DFT-PBE predicts that beta-quartz O<sub>2</sub>Si (remark: doubtful) has a directionally averaged hole effective mass (harmonic mean) of 2.992 m0.
DFT-PBEsol gives trigonal CdMg<sub>3</sub>S<sub>6</sub>Zn<sub>2</sub> (space group P3m1, no. 156) a CBM effective mass of 0.19 m0.
DFT-r2SCAN predicts that orthorhombic Fe<sub>2</sub>MnNi<sub>5</sub>Pd<sub>4</sub> (space group Pmm2, no. 25) has a DOS within ~0.4 eV of E<sub>F</sub> of 0.572 states/eV per atom, a degree of spin polarisation around E<sub>F</sub> of -50.13 % and a max. atomic spin moment m<sub>s</sub> of 3.752 Bohr magnetons.
DFT (LDA) gives rhombohedral GeSb<sub>2</sub>Se<sub>2</sub>Te<sub>2</sub> (space group R-3m, no. 166) a DOS within ~0.2 eV of E<sub>F</sub> of 0.120 states/eV per atom.
DFT-PBE gives rhombohedral Al<sub>4</sub>Co (space group R-3m, no. 166) a lattice parameter a of 2.827 Å, a c of 32.09 Å, a crystallographic density D<sub>x</sub> of 3.743 g/cm3 and a ⟨d<sub>NN</sub>⟩ of 2.601 Å.
DFT-PBEsol predicts that monoclinic ordered Hf<sub>0.5</sub>Ti<sub>0.5</sub>Ge<sub>0.5</sub>Si<sub>1.5</sub> (space group C2, no. 5) (+0.5% strain applied along the [100] axis) has a DOS within ~0.2 eV of E<sub>F</sub> of 0.344 states/eV per atom, an E<sub>strained</sub> − E<sub>unstrained</sub> of 0.336 meV per atom and a σ (uniaxial, tension positive) of 1.313 GPa.
SevenNet-l3i5 (machine-learned potential) gives triclinic KMoS<sub>2</sub> (space group P-1, no. 2) (remark: doubtful; without LO-TO splitting) a maximum zone-center phonon frequency (no LO-TO splitting) of 415 cm-1.
DFT-PBE predicts that trigonal MnP<sub>2</sub>Ta (space group P-3m1, no. 164) has a calculated bandgap energy of 0.00 eV.
DFT-PBE predicts that α-cristobalite GeO<sub>2</sub> (space group P4<sub>1</sub>2<sub>1</sub>2, no. 92) has a crystallographic density D<sub>x</sub> of 3.662 g/cm3 and a lattice parameter a of 5.097 Å. Experimentally, it has a = 4.99, c = 7.06 Å (α-cristobalite type). Experimentally, GeO2 (argutite, P42/mnm) has a density of 6.28 g/cm³ (from X-ray cell).
RPBE gives Sc2PBr (space group P4/mmm) an atomic volume of 19.5 Å³/atom.
PET-OMat-S (machine-learned potential) predicts that CoAgAl2 (space group P4/mmm) (-1% biaxial strain in the (001) plane) (remark: without LO-TO splitting) has a maximum zone-center phonon frequency (no LO-TO splitting) of 322 cm-1.
DFT-PBE gives spinel Fe<sub>2</sub>GeO<sub>4</sub> (+0.8% strain applied along the [111] axis) a DOS within ~0.4 eV of E<sub>F</sub> of 0.488 states/eV per atom, a degree of spin polarisation around E<sub>F</sub> of -98.91 %, a max. atomic spin moment m<sub>s</sub> of 3.591 Bohr magnetons, an E<sub>strained</sub> − E<sub>unstrained</sub> of 0.219 meV per atom and a σ (uniaxial, tension positive) of 0.910 GPa. Measurements on Fe2GeO4 (Fd-3m) find an ordered moment of 3 μB (for Fe, give or take 0.1, in a non-coplanar order with six propagation vectors, by neutron diffraction, on a single crystal).
DFT-PBE gives KLaHf2O6 (space group Pmm2) (remark: doubtful) a directionally averaged hole effective mass (harmonic mean) of 2.180 m0.
DFT-PBE gives monoclinic Pt<sub>3</sub>Si<sub>4</sub>Ti (space group Pm, no. 6) (+1.5% (001) biaxial strain) an atomic volume of 15.8 Å³/atom.
PBE0 predicts that tetragonal GaN<sub>3</sub>Sc<sub>2</sub> (space group I4/mmm, no. 139) has a calculated bandgap energy of 2.28 eV.
DFT-r2SCAN gives B1 BrRb (at 1 GPa) a CBM effective mass of 0.38 m0.
rev-vdW-DF2 predicts that V2WMoTe8 (space group P3m1) (-1% biaxial strain in the (0001) plane) has a lattice parameter a of 3.523 Å, a c of 27.82 Å, a crystallographic density D<sub>x</sub> of 7.789 g/cm3, a ⟨d<sub>NN</sub>⟩ of 2.711 Å, a minimum distance from W to its nearest neighbors of 2.734 Å and a longest W bond length in the first coordination shell of 2.735 Å.
rev-vdW-DF2 gives rhombohedral Bi<sub>2</sub>O<sub>2</sub>Te (space group R3m, no. 160) (at 2 GPa) a calculated bandgap energy of 0.18 eV.
HSE06@PBE predicts that a sheet of BiSbTe<sub>3</sub> (-0.75% in-plane biaxial strain) has a calculated bandgap energy of 1.22 eV.
PBE+SOC predicts that a sheet of ordered GaSe<sub>0.5</sub>S<sub>0.5</sub> (+2% in-plane biaxial strain) has a CBM effective mass of 0.18 m0.
SCAN gives rhombohedral Al<sub>3</sub>N<sub>7</sub>Sc<sub>3</sub>Y (space group R3m, no. 160) a CBM effective mass of 0.38 m0.
DFT-PBE gives Ag3Sb (space group Pmm2) (+0.5% biaxial strain in the (001) plane) a DOS within ~0.2 eV of E<sub>F</sub> of 0.276 states/eV per atom.
DFT-PBEsol gives monoclinic ordered KTa<sub>0.5</sub>Nb<sub>0.5</sub>O<sub>3</sub> (space group Pm, no. 6) a lattice parameter a of 4.004 Å, a length of lattice vector b of 3.976 Å, a c of 8.000 Å, a crystallographic density D<sub>x</sub> of 5.843 g/cm3, a ⟨d<sub>NN</sub>⟩ of 2.100 Å and a cell angle beta (conventional cell) of 90.07 deg.
PET-OMat-S (machine-learned potential) predicts that hexagonal C<sub>2</sub>NbV (space group P-6m2, no. 187) (at 5 GPa) has an atomic volume of 10.3 Å³/atom.
GFN1-xTB (tight binding) predicts that 4H-Ge (space group P63/mmc) (started as P63/mmc) has an elastic stiffness constant C<sub>44</sub> of 27.77 GPa, a Poisson's ratio (Hill) of 0.308, an empirically estimated Vickers hardness of 4.631 GPa, a v<sub>L</sub> (polycrystal) of 4.727 km/s, a S-wave velocity of the polycrystalline material of 2.490 km/s and a Θ<sub>D</sub> (elastic) of 285.8 K. Experimentally, Ge (Fd-3m) has a Poisson's ratio of 0.28, a microindentation hardness of 800 kgf/mm² (single crystal), a longitudinal speed of sound of 5400 m/s and a transverse speed of sound of 3.18 km/s (298 K, quasi-isotropic). Experimentally, Ge (phase not stated) has a Debye temperature of 374 K (low temperature limit).
DFT-PBE predicts that ε-FeSi (space group P213) (at 4 GPa) has a lattice parameter a of 4.422 Å, a crystallographic density D<sub>x</sub> of 6.447 g/cm3, a ⟨d<sub>NN</sub>⟩ of 2.267 Å, a minimum distance from Fe to its nearest neighbors of 2.267 Å, a longest Fe bond length in the first coordination shell of 2.712 Å and a dilatation ΔV/V of -1.732 %. Experiment gives FeSi (B20, P213) at ambient pressure a = 4.49 Å (powder, mechanically alloyed, formed alongside B2 Fe(Al,Si)). Experiment gives FeSi (P213) at ambient pressure a density of 6.1 g/cm³ (300 K).
MS2 predicts that SnReS3Se (space group P3m1) has a DOS at E<sub>F</sub> of 0.499 states/eV per atom, a degree of spin polarisation around E<sub>F</sub> of 16.28 % and a max. atomic spin moment m<sub>s</sub> of 1.009 Bohr magnetons.
DFT (LDA) predicts that monoclinic ordered Ge<sub>0.5</sub>Si<sub>0.5</sub>O<sub>2</sub> (space group P2<sub>1</sub>, no. 4) (remark: doubtful: it includes the strain energy of another functional's geometry) has a formation energy of -2.41 eV per atom.
LAK gives HfVMn (space group Imma) (-2% uniaxial strain along [001]) a DOS within ~0.2 eV of E<sub>F</sub> of 0.553 states/eV per atom.
DFT-PBE gives hexagonal AgAsSr (space group P6<sub>3</sub>/mmc, no. 194) an atomic volume of 25.5 Å³/atom. Experimentally, AgAsSr (P63/mmc) has a volume of 24.55 Å³/atom (diffraction).
DFT-r2SCAN predicts that hexagonal Fe<sub>7</sub>Ge<sub>4</sub> (space group P-6m2, no. 187) has a calculated bandgap energy of 0.00 eV.
PET-OMat-S (machine-learned potential) predicts that Ba2CuTeSe6 (space group I4/m) has a lowest optical-branch frequency at the BZ center (negative for an imaginary mode) of -55.10 cm-1.